crystal	symmetry	system	method	calculated band gap [eV]	measured
rhombohedral silicon monotelluride	R3m, rhombohedral	start: HSE06	GW (G0W0@HSE06)	0.2	SiTe (amorphous): optical gap = 1.24 eV (mobility edge to mobility edge transition, pump-probe reflectivity)
Ruddlesden-Popper Sr₃Cr₂O₇	-	-	DFT-HSE06	0.0	-
triclinic Cs₂PSe₅	P-1, triclinic	-	DFT-HSE06	2.3	-
beta-La₂WO₆	-	-	DFT-HSE06	4.8	-
Cs2IrOCl5	I4mm	-	DFT-HSE06	2.7	-
monoclinic Rb₃CuO₂	P2₁/c, monoclinic	-	r2SCAN+U	2.1	-
orthorhombic dicalcium stannate	Pbam, orthorhombic	-	DD-r2SCANH with spin-orbit coupling	5.8	band gap = 5.05 eV
tetragonal MgZnSi₂P₄	I-4, tetragonal	-	r2SCANh	2.1	-
ZrCo4Al	F-43m	-	DFT-r2SCAN	0.0	-
monoclinic Mg₃SeS₂	Cc, monoclinic	-	DFT-HSE06	4.1	-
trigonal magnesium fluorozirconate	P312, trigonal	-	DFT-HSE06	8.8	-
monoclinic SnW₂O₈	P2/c, monoclinic	-	DFT-HSE06	4.3	-
ZrSnO4	P2/c	-	HSEsol	5.4	-
monoclinic Ca₂Sn₃O₈	C2/m, monoclinic	-	DFT-HSE06	4.3	-
low-temperature lithium orthoarsenate	-	-	DFT-HSE06	6.5	-
CaSn2O3	Pnma	-	DFT-HSE06	2.4	-
γ-indium sesquiselenide	P6₁, hexagonal	-	G0W0 with spin-orbit coupling	2.2	band gap = 2.0 eV (γ, approximate)
trigonal strontium boroarsenate	P3₁, trigonal	-	DFT-HSE06	5.8	-
monoclinic Ga₃AlN₄	Pm, monoclinic	-	an optimally tuned hybrid with spin-orbit coupling	4.3	Ga3AlN4 (alloy, P63mc): band gap = 3.95 eV (film, 106 nm, 300 K, spectroscopic ellipsometry)
hexagonal AuInS₂	P6₃/mmc, hexagonal	-	DFT-HSE06	1.8	-
rhombohedral Cd₂TeS	R3m, rhombohedral	-	DFT-HSE06	0.9	-
rhombohedral CdIn₄As₄Se	R3m, rhombohedral	-	DFT-HSE06	0.4	-
trigonal HgCrTeO₆	P312, trigonal	-	DFT-r2SCAN	0.5	-
rock-salt lanthanum monoxide	Fm-3m, cubic	-	r2SCAN+rVV10	0.0	band gap = 0 eV (NaCl type, metallic, no gap)